Simulation summary

[r²SCAN] tantalum diarsenide in C2/m, #12: mass density = 10.12 g/cm3, mean nearest-neighbor separation = 2.602 Å, unit-cell parameter a = 9.368 Å, b lattice parameter = 3.422 Å, unit-cell parameter c = 7.801 Å, lattice angle β of the conventional cell = 119.8 deg [lab value: density 10.34 g/cm³ (NbAs2 type, X-ray density, X-ray diffraction), a = 9.337, b = 3.385, c = 7.771 Å (monoclinic OsGe2-type, C2/m setting, powder XRD, on the paper's own axes)]
[GGA-PBEsol] GdYAl4 in F-43m, 1 + 1 superlattice: mass density = 4.918 g/cm3, mean nearest-neighbor separation = 2.923 Å, unit-cell parameter a = 7.820 Å, average distance d_avg from Y to the 16 nearest atoms = 3.278 Å, average distance d_avg from Gd to the 16 nearest atoms = 3.278 Å
[r²SCAN] Co₂NiPdSi₄ in P1, #1, 1/1 superlattice: mass density = 7.123 g/cm3, mean nearest-neighbor separation = 2.340 Å, unit-cell parameter a = 4.515 Å, b lattice parameter = 4.515 Å, unit-cell parameter c = 4.522 Å, average distance d_avg from Ni to the 13 nearest atoms = 2.580 Å
[GGA-PBEsol] MnPd₂Pt₂Ni₃ in I4mm, #107, 1/1 superlattice: mass density = 13.32 g/cm3, mean nearest-neighbor separation = 2.601 Å, unit-cell parameter a = 3.790 Å, unit-cell parameter c = 14.48 Å, average distance d_avg from Pt to the 12 nearest atoms = 2.641 Å, average distance d_avg from Pd to the 12 nearest atoms = 2.640 Å
[HSE] chalcopyrite copper aluminum selenide: mass density = 4.717 g/cm3, mean nearest-neighbor separation = 2.411 Å, unit-cell parameter a = 5.631 Å, unit-cell parameter c = 11.04 Å, average distance d_avg from Al to the 4 nearest atoms = 2.399 Å [lab value: density 4.69 g/cm³ (chalcopyrite, 298 K), a = 5.617, c = 10.92 Å (chalcopyrite, 298 K)]
[r²SCAN] Ti₃Ni in Pm-3n, #223: mass density = 5.638 g/cm3, mean nearest-neighbor separation = 2.533 Å, unit-cell parameter a = 4.921 Å, average distance d_avg from Ni to the 12 nearest atoms = 2.751 Å
[r²SCAN] niobium diboride in R-3m, #166: mass density = 6.422 g/cm3, mean nearest-neighbor separation = 1.962 Å, unit-cell parameter a = 3.057 Å, unit-cell parameter c = 21.96 Å, average distance d_avg from Nb to the 10 nearest atoms = 2.422 Å [lab value: NbB2 (hexagonal, P6/mmm): density 6.98 g/cm³]
[r²SCAN] Cu₂PdAuSn₂ in I4mm, #107, 1/1 superlattice: mass density = 10.68 g/cm3, mean nearest-neighbor separation = 2.665 Å, unit-cell parameter a = 3.978 Å, unit-cell parameter c = 13.13 Å, average distance d_avg from Au to the 9 nearest atoms = 2.748 Å, average distance d_avg from Pd to the 9 nearest atoms = 2.722 Å
[r²SCAN] Mg₅Cd₅Y₂ in Pmma, #51, 2/2 superlattice: mass density = 5.131 g/cm3, mean nearest-neighbor separation = 3.033 Å, unit-cell parameter a = 12.98 Å, b lattice parameter = 4.738 Å, unit-cell parameter c = 9.063 Å, average distance d_avg from Mg to the 12 nearest atoms = 3.215 Å
[r²SCAN] NbCu₂Al in P4/mmm, #123: mass density = 7.429 g/cm3, mean nearest-neighbor separation = 2.579 Å, unit-cell parameter a = 2.837 Å, unit-cell parameter c = 6.858 Å, average distance d_avg from Nb to the 12 nearest atoms = 2.793 Å
[GGA-PBEsol] MnVFeSi in Pmm2, #25, 2/2 superlattice (remark: doubtful): mass density = 6.910 g/cm3, mean nearest-neighbor separation = 2.436 Å, unit-cell parameter a = 3.991 Å, b lattice parameter = 4.024 Å, unit-cell parameter c = 5.680 Å, average distance d_avg from Mn to the 8 nearest atoms = 2.460 Å
[r²SCAN] In2AsP in P4/mmm, 3 + 3 superlattice: mass density = 6.369 g/cm3, mean nearest-neighbor separation = 2.755 Å, unit-cell parameter a = 3.946 Å, unit-cell parameter c = 16.85 Å, average distance d_avg from P to the 6 nearest atoms = 2.773 Å, average distance d_avg from As to the 6 nearest atoms = 2.820 Å
[GGA-PBEsol] TiRu₂ in Cmmm, #65: mass density = 9.852 g/cm3, mean nearest-neighbor separation = 2.624 Å, unit-cell parameter a = 3.872 Å, b lattice parameter = 11.84 Å, unit-cell parameter c = 3.678 Å, average distance d_avg from Ru to the 12 nearest atoms = 2.702 Å
[GGA-PBEsol] Fe₂MnPt₂Ni in P4mm, #99 (remark: not the ground state): mass density = 13.23 g/cm3, mean nearest-neighbor separation = 2.571 Å, unit-cell parameter a = 2.688 Å, unit-cell parameter c = 10.69 Å, average distance d_avg from Mn to the 12 nearest atoms = 2.628 Å
[GGA-PBEsol] Ni₄CuAu in P-3m1, #164, 2/2 superlattice: mass density = 11.49 g/cm3, mean nearest-neighbor separation = 2.455 Å, unit-cell parameter a = 2.596 Å, unit-cell parameter c = 24.52 Å, average distance d_avg from Cu to the 12 nearest atoms = 2.540 Å, average distance d_avg from Au to the 12 nearest atoms = 2.653 Å
[r²SCAN] InSn in P-6m2, #187, 1/1 superlattice: mass density = 7.261 g/cm3, average distance d_avg from In to the 12 nearest atoms = 3.356 Å, average distance d_avg from Sn to the 12 nearest atoms = 3.356 Å
[r²SCAN] PdAu in P-3m1, 3 + 3 superlattice: mass density = 15.38 g/cm3, mean nearest-neighbor separation = 2.725 Å, unit-cell parameter a = 4.535 Å, unit-cell parameter c = 5.517 Å, average distance d_avg from Au to the 8 nearest atoms = 2.776 Å, average distance d_avg from Pd to the 8 nearest atoms = 2.767 Å
[GGA-PBEsol] Cr₂Co₂SiGe in P-6m2, #187, 3/3 superlattice: mass density = 7.794 g/cm3, mean nearest-neighbor separation = 2.361 Å, unit-cell parameter a = 4.004 Å, unit-cell parameter c = 14.85 Å, average distance d_avg from Ge to the 11 nearest atoms = 2.530 Å, average distance d_avg from Si to the 11 nearest atoms = 2.492 Å
[r²SCAN] Ti₂Co₃Ir₃ in R-3m, #166, 2/2 superlattice: mass density = 13.18 g/cm3, mean nearest-neighbor separation = 2.570 Å, unit-cell parameter a = 5.375 Å, unit-cell parameter c = 25.66 Å, average distance d_avg from Co to the 12 nearest atoms = 2.644 Å, average distance d_avg from Ir to the 12 nearest atoms = 2.687 Å
[r²SCAN] AgNiIn₂ in P-6m2, #187: mass density = 8.978 g/cm3, mean nearest-neighbor separation = 2.727 Å, unit-cell parameter a = 3.137 Å, unit-cell parameter c = 8.596 Å, average distance d_avg from Ni to the 6 nearest atoms = 2.639 Å
[HSE] FrCsPtH₂ in I4mm, #107, 3/3 superlattice: mass density = 6.620 g/cm3, mean nearest-neighbor separation = 2.283 Å, unit-cell parameter a = 4.527 Å, unit-cell parameter c = 40.61 Å, average distance d_avg from Fr to the 5 nearest atoms = 3.226 Å, average distance d_avg from Cs to the 5 nearest atoms = 3.208 Å
[r²SCAN] YbPdPtPb in P4/mmm, #123, 3/3 superlattice (remark: doubtful: two programs disagree under PBEsol): mass density = 14.34 g/cm3, mean nearest-neighbor separation = 2.912 Å, unit-cell parameter a = 4.346 Å, unit-cell parameter c = 25.07 Å, average distance d_avg from Pd to the 12 nearest atoms = 2.902 Å
[r²SCAN] Pt₂Mg₃Ag₃ in R-3m, #166, 2/2 superlattice: mass density = 9.699 g/cm3, mean nearest-neighbor separation = 2.737 Å, unit-cell parameter a = 5.783 Å, unit-cell parameter c = 27.90 Å, average distance d_avg from Ag to the 12 nearest atoms = 2.892 Å, average distance d_avg from Mg to the 12 nearest atoms = 2.867 Å
[r²SCAN] MoIr2Ga in P4/mmm: mass density = 15.94 g/cm3, mean nearest-neighbor separation = 2.653 Å, unit-cell parameter a = 2.839 Å, unit-cell parameter c = 7.111 Å, average distance d_avg from Mo to the 12 nearest atoms = 2.773 Å
[r²SCAN] CVMo in P-3m1, #164, 2/2 superlattice: mass density = 7.531 g/cm3, mean nearest-neighbor separation = 2.051 Å, unit-cell parameter a = 2.974 Å, unit-cell parameter c = 9.146 Å, average distance d_avg from V to the 3 nearest atoms = 2.016 Å, average distance d_avg from Mo to the 3 nearest atoms = 2.120 Å
[r²SCAN] Pt₆AlGa in R-3m, #166, 2/2 superlattice: mass density = 17.72 g/cm3, mean nearest-neighbor separation = 2.742 Å, unit-cell parameter a = 5.518 Å, unit-cell parameter c = 27.02 Å, average distance d_avg from Al to the 12 nearest atoms = 2.750 Å, average distance d_avg from Ga to the 12 nearest atoms = 2.767 Å
[r²SCAN] MgHfZrIn in Pmma, #51, 1/1 superlattice: mass density = 7.879 g/cm3, mean nearest-neighbor separation = 3.078 Å, unit-cell parameter a = 6.217 Å, b lattice parameter = 4.481 Å, unit-cell parameter c = 6.185 Å, average distance d_avg from Zr to the 12 nearest atoms = 3.128 Å
[r²SCAN] Hf₃Nb₃Si₂ in R-3, #148, 2/2 superlattice: mass density = 10.08 g/cm3, mean nearest-neighbor separation = 2.628 Å, unit-cell parameter a = 7.412 Å, unit-cell parameter c = 18.08 Å, average distance d_avg from Nb to the 14 nearest atoms = 3.028 Å, average distance d_avg from Hf to the 14 nearest atoms = 3.058 Å
[rev-vdW-DF2] MnCrS₄ in P-3m1, #164, 2/2 superlattice: mass density = 4.045 g/cm3, mean nearest-neighbor separation = 2.277 Å, unit-cell parameter a = 3.050 Å, unit-cell parameter c = 23.97 Å, average distance d_avg from Cr to the 6 nearest atoms = 2.289 Å, average distance d_avg from Mn to the 6 nearest atoms = 2.266 Å
[r²SCAN] Hf₂Zr₂C₂SeS in P-6m2, #187, 1/1 superlattice: mass density = 8.934 g/cm3, mean nearest-neighbor separation = 2.412 Å, unit-cell parameter a = 3.429 Å, unit-cell parameter c = 12.31 Å, average distance d_avg from S to the 6 nearest atoms = 2.678 Å, average distance d_avg from Se to the 6 nearest atoms = 2.781 Å
[r²SCAN] Co₄Pt₂Al₃Ga₃ in Pmmm, #47, 1/1 superlattice: mass density = 10.18 g/cm3, mean nearest-neighbor separation = 2.498 Å, unit-cell parameter a = 2.791 Å, b lattice parameter = 5.572 Å, unit-cell parameter c = 9.609 Å, average distance d_avg from Ga to the 13 nearest atoms = 2.651 Å
[r²SCAN] ReSSe in F-43m: mass density = 8.643 g/cm3, mean nearest-neighbor separation = 2.428 Å, unit-cell parameter a = 9.704 Å, average distance d_avg from Se to the 3 nearest atoms = 2.633 Å